{"formula": "perovskite RbMnF3", "sg": "Pm-3m", "measured": "bulk modulus = 67.5 GPa (single crystal, 300 K, from measured elastic constants, sound velocity)", "xc": "DFT-PBE", "remark": "not the ground state", "bulk elastic modulus [GPa]": 61}
{"formula": "Ni4SiGeO8", "sg": "F-43m", "xc": "rigid-ion Morse (force field)", "bulk elastic modulus [GPa]": 192}
{"formula": "Ti2Pd3Si2", "sg": "No. 160", "xc": "PET-OMat-S (machine-learned potential)", "bulk elastic modulus [GPa]": 118}
{"formula": "In3BN4", "sg": "No. 215", "xc": "PET-MAD-S 1.6 (machine-learned potential)", "bulk elastic modulus [GPa]": 183}
{"formula": "Au", "sg": "Fm-3m", "measured": "bulk modulus = 171.7 GPa (cubic, 298 K, adiabatic)", "xc": "DFT-PBEsol", "bulk elastic modulus [GPa]": 175}
{"formula": "Na2TaNbO6", "sg": "No. 146", "xc": "DFT-PBE", "bulk elastic modulus [GPa]": 79}
{"formula": "magnesium titanate", "sg": "No. 12", "measured": "MgTiO3 (R-3): bulk modulus = 161 GPa (single crystal, high-pressure single-crystal X-ray diffraction)", "xc": "DFT-PBEsol", "bulk elastic modulus [GPa]": 159}
{"formula": "NaMo3S3", "sg": "No. 176", "xc": "SevenNet-0+D3(BJ) (machine-learned potential)", "bulk elastic modulus [GPa]": 47}